{"formula": "chalcopyrite zinc tin phosphide", "xc": "optB88-vdW", "bulk modulus [GPa]": 65, "lab value": "bulk modulus = 69.4 GPa (chalcopyrite, 298 K)"}
{"formula": "sillenite-type Bi12GeO20", "xc": "r2SCANh", "rigidity modulus μ of the isotropic aggregate [GPa]": 33.1, "polycrystalline elastic modulus E [GPa]": 84.7, "isotropic Poisson's ratio": 0.279, "elastic constant C11 [GPa]": 131, "elastic constant C12 [GPa]": 29.9, "elastic constant C13 [GPa]": 29.9, "lab value": "shear modulus = 32 GPa, Young's modulus = 82 GPa, Poisson's ratio = 0.28, C11 = 128 GPa (single crystal, constant electric field), C12 = 30.5 GPa (point group 23, single crystal)"}
{"formula": "Sm2Ti2O5S2", "sg": "I4/mmm", "xc": "optB86b-vdW", "unit-cell edge length a [Å]": 3.817, "unit cell dimension c [Å]": 23.044, "lab value": "a = 3.819, c = 22.964 Å (diffraction)"}
{"formula": "half-Heusler SnPtTi", "xc": "r2SCAN+D4", "unit-cell edge length a [Å]": 6.174, "lab value": "a = 6.16 Å (diffraction)"}
{"formula": "TiAg2Cs2S4", "sg": "P4_2/mcm", "xc": "HSEsol", "calculated bandgap [eV]": 2.3, "lab value": "band gap = 2.44 eV (optical absorption)"}
{"formula": "gold monoiodide", "sg": "P4_2/ncm", "xc": "B3LYP", "remark": "it relaxed far from the starting structure", "calculated smallest direct gap [eV]": 4.37}
{"formula": "farringtonite Mg3(PO4)2", "sg": "P21/c", "xc": "PET-OMat (a learned potential that was trained on PBE), at its own relaxed structure and not DFT's", "heat of formation [eV atom⁻¹]": -2.6, "lab value": "formation enthalpy = -3780 kJ/mol, or -3.014 eV/atom (powder, 298 K, tabulated thermochemical value)"}
{"formula": "PdK2Se10", "sg": "Pbam", "xc": "HSE", "unit-cell edge length a [Å]": 8.611, "unit-cell parameter b [Å]": 16.894, "unit cell dimension c [Å]": 11.210}
{"formula": "lithium iodide", "sg": "Fm-3m", "xc": "optB88-vdW", "elastic constant C33 [GPa]": 38.4, "elastic constant C44 [GPa]": 15.5, "elastic constant C66 [GPa]": 15.5, "lab value": "C44 = 13.5 GPa (rock salt, single crystal)"}
{"formula": "barium zinc fluoride", "sg": "Cmc2_1", "xc": "r2SCANh", "elastic constant C33 [GPa]": 87.1, "elastic constant C44 [GPa]": 20.8, "elastic constant C66 [GPa]": 30.1}
{"formula": "zinc-blende ZnTe", "xc": "r2SCAN0", "elastic constant C33 [GPa]": 74.3, "elastic constant C44 [GPa]": 34.7, "elastic constant C66 [GPa]": 34.7, "lab value": "C44 = 31.15 GPa (cubic, single crystal, 298 K)"}
{"formula": "silver indium telluride", "sg": "I-42d", "case": "geometry from r2SCAN plus rVV10 nonlocal correlation", "xc": "PBEsol with ACBN0's U's", "calculated bandgap [eV]": 0.8, "lab value": "band gap = 0.99 eV (300 K, indirect, absorption)"}
{"formula": "thenardite (sodium sulphate)", "xc": "r2SCAN+D4", "heat of formation [eV atom⁻¹]": -2.0, "lab value": "formation enthalpy = -331.52 kcal/mol, or -2.0537 eV/atom (V, orthorhombic, 298.15 K)"}
{"formula": "cerium dialuminide", "sg": "Fd-3m", "xc": "MS2", "unit-cell edge length a [Å]": 7.937, "lab value": "a = 8.059 Å (Cu2Mg type)"}
{"formula": "Ir2Gd", "sg": "Fd-3m", "xc": "RPBE", "heat of formation [eV atom⁻¹]": -0.8, "lab value": "formation enthalpy = -210 kJ/mol, or -0.71 eV/atom (powder, direct synthesis calorimetry)"}
{"formula": "BaHgSe2", "sg": "Pmc21", "case": "on the r2SCAN+rVV10 structure", "xc": "evGW0", "calculated smallest direct gap [eV]": 2.03, "lab value": "band gap = 1.56 eV (optical diffuse reflectance spectroscopy)"}